Q: What does DFT-PBEsol give for Ga$_4$Al$_2$P$_3$As$_3$ (Pm)?
A: The bulk modulus K is 78 GPa.

Task: estimate the PET-OMat-S (machine-learned potential) result for Mn$_3$Fe$_3$Ga$_2$ (C2/m).
Answer: lowest Γ-point phonon frequency excluding acoustic modes (imaginary reported as negative) 113.5 cm⁻¹

Q: What does EAM (force field) give for TiMo2 (I4/mmm)?
A: The volume per atom is 16.1 Å^3/atom.

Task: estimate the DFT-PBE result for InGaZnO4 (R3m) (-0.75% biaxial strain in the (0001) plane) (remark: doubtful).
Answer: harmonic average of the effective mass of holes over crystal directions 1.008 m_0

Q: What does DFT-PBE give for CsNaF2 (R-3m)?
A: The lowest Γ-point phonon frequency excluding acoustic modes (imaginary reported as negative) is 70.29 cm⁻¹, the relative permittivity ε$_r$ (electronic contribution, averaged over directions) is 2.236, the directionally averaged long-wavelength refractive index is 1.495 and the n$_e$ − n$_o$ is -0.026.

Q: What does DFT-PBE give for ordered AlIn$_{0.5}$Ga$_{0.5}$O$_3$ (P$\bar{6}$m2)?
A: The effective mass of electrons is 0.25 m_0.

Task: estimate the SevenNet-l3i5 (machine-learned potential) result for LaAuO$_2$ (R$\bar{3}$m) (under an applied pressure of 10 GPa).
Answer: elastic stiffness c11 170.8 GPa, elastic stiffness c12 101.8 GPa, elastic stiffness c13 125.5 GPa, elastic stiffness c33 236.8 GPa and elastic stiffness c44 -7.22 GPa

Q: What does DFT-PBEsol give for Re3Co5 (Pmm2) (-1.2% biaxial strain in the (010) plane)?
A: The density of electronic states g(E) within roughly 0.2 eV on either side of the Fermi level is 1.019 states/eV per atom, the spin polarisation near the Fermi level is -22.73 %, the largest on-site spin moment is 1.283 μB, the strain energy is 6.667 meV/atom and the average in-plane stress (σ$_{xx}$ + σ$_{yy}$)/2 (tensile > 0) is -7.477 GPa.

Task: estimate the PW91 result for ScAlO3 (C2/c).
Answer: E$_f$ -3.28 eV atom⁻¹

Task: estimate the DFT-PBEsol result for HfNb$_3$WC$_5$ (R3m) (+0.5% (0001) biaxial strain).
Answer: a-axis lattice constant 3.169 angstrom, c 38.38 angstrom, calculated density 10.46 g/cm³, mean nearest-neighbour (NN) spacing 2.218 angstrom, shortest C–neighbor distance in the first coordination shell 2.170 angstrom and first-shell C bond distance (max.) 2.282 angstrom

Task: estimate the PET-OMAD-S (machine-learned potential) result for ordered Hf$_{0.5}$Zr$_{0.25}$Ti$_{0.25}$O$_2$ (P$\bar{4}$2m) (-0.5% (001) biaxial strain).
Answer: strain energy 0.678 meV/atom and average in-plane stress (σ$_{xx}$ + σ$_{yy}$)/2 (tensile > 0) -2.105 GPa

Q: What does Stillinger-Weber (force field) give for Cd$_4$Hg$_2$SSe$_5$ (P3m1)?
A: The lowest Γ-point phonon frequency excluding acoustic modes (imaginary reported as negative) is 28.92 cm⁻¹.

Q: What does DFT (r2SCAN) give for spinel CdAl$_2$Se$_4$?
A: The volume per atom is 22.9 Å^3/atom.
In experiments on CdAl2Se4 (I-4), the volume is 25.20 Å³/atom (diffraction).

Task: estimate the DFT-PBEsol result for PtPd$_2$NiSi$_4$ (Pm) (+2% (010) biaxial strain).
Answer: volume per atom 14.1 Å^3/atom

Task: estimate the DFT-PBE result for ordered Sn$_{0.5}$GeSi$_{1.5}$N$_4$ (Pm) (+2.4% biaxial strain parallel to (010), zero out-of-plane strain).
Answer: lowest Γ-point phonon frequency excluding acoustic modes (imaginary reported as negative) 93.25 cm⁻¹, relative permittivity ε$_r$ (electronic contribution, averaged over directions) 5.149 and directionally averaged long-wavelength refractive index 2.269

Task: estimate the MACE-MPA-0 (machine-learned potential) result for ZnAl2O4 spinel (Fd-3m).
Answer: volume per atom 9.8 Å^3/atom
Measurements on it find a volume of 9.44 Å³/atom (diffraction).

Q: What does PET-OMAD-S (machine-learned potential) give for TiVMnFe (P4mm)?
A: The volume per atom is 11.9 Å^3/atom.

Q: What does PET-OMAD-S (machine-learned potential) give for ordered Zn$_{0.5}$Hg$_{0.5}$Se$_{0.5}$Te$_{0.5}$ (R3m)?
A: The lowest Γ-point phonon frequency excluding acoustic modes (imaginary reported as negative) is 27.74 cm⁻¹.

Task: estimate the PET-MAD-S 1.6 (machine-learned potential) result for rock-salt ScAs (Fm-3m).
Answer: volume per atom 20.6 Å^3/atom
As measured, it has a volume of 20.39 Å³/atom (diffraction).

Q: What does DFT-PBE give for Ti3C2Ge (P63/mmc)?
A: The calculated density is 5.371 g/cm³, the mean nearest-neighbour (NN) spacing is 2.221 angstrom, the a-axis lattice constant is 3.096 angstrom, the c is 17.90 angstrom and the average nearest-neighbor distance at the 6-coordinate Ge site is 2.765 angstrom.
Measurements on it find a density of 5.55 g/cm³ and a = 3.09, c = 17.76 Å.

Q: What does HSE06@PBE give for a sheet of ZrNBr?
A: The theoretical E$_g$^dir is 3.094 eV.

Q: What does DFT-PBEsol give for Ag2CoSn (Pm) (no spin)?
A: The density of electronic states g(E) within roughly 0.4 eV on either side of the Fermi level is 0.754 states/eV per atom and the relative energy (reference: run with ferromagnetic initial moments) is 41.52 meV per Co atom.

Q: What does DFT-PBE give for PdNi3Si6 (R-3m)?
A: The largest on-site spin moment is 0.000 μB.

Task: estimate the DFT (r2SCAN) result for ordered Zr$_{0.25}$Ti$_{0.75}$Si (Pmc2$_1$) (Pmc21 ordering, 40% unlike pairs).
Answer: calculated density 4.640 g/cm³, mean nearest-neighbour (NN) spacing 2.508 angstrom, a-axis lattice constant 3.676 angstrom, b 10.16 angstrom and c 6.651 angstrom

Q: What does PBE+rVV10L give for Ca$_2$CuFeO$_4$ (P4/mmm)?
A: The magnetic moment per atom is 0.41 μB/atom.

Task: estimate the DFT-PBE result for ordered Sn$_{0.5}$Ge$_{1.5}$SiN$_4$ (Pm) (sheared by +2.25% between the [001] and [010] axes).
Answer: effective mass of electrons 0.32 m_0

Task: estimate the rSCAN result for theta-TaN (P-6m2).
Answer: density of electronic states g(E) within roughly 0.2 eV on either side of the Fermi level 0.027 states/eV per atom

Task: estimate the r²SCAN+rVV10 result for rock-salt LuS.
Answer: volume per atom 19.0 Å^3/atom
Measurements on it find a volume of 18.85 Å³/atom (diffraction).

Task: estimate the GFN1-xTB (tight binding) result for HfGeSi$_4$N$_8$ (Pm) (remark: without LO-TO splitting).
Answer: highest phonon wavenumber at q = 0 (without LO–TO splitting) 984 cm⁻¹

Task: estimate the PBE+rVV10L result for Sb2S3 (C2/m) (+3% biaxial strain in the (001) plane).
Answer: theoretical E$_g$^dir 0.511 eV
In the lab, unstrained Sb2S3 (Pnma) shows a smallest direct gap of 1.72 eV (single crystal, direct, optical absorption).

Q: What does DFT-PBE give for ordered ZnS$_{0.5}$Se$_{0.5}$ (P$\bar{4}$m2) (+2.4% biaxial strain parallel to (110), zero out-of-plane strain)?
A: The strain energy is 9.198 meV/atom and the average in-plane stress (σ$_{xx}$ + σ$_{yy}$)/2 (tensile > 0) is 3.017 GPa.

Q: What does MACE-MPA-0 (machine-learned potential) give for IrCu3 (Pmm2)?
A: The E$_f$ is 0.09 eV atom⁻¹.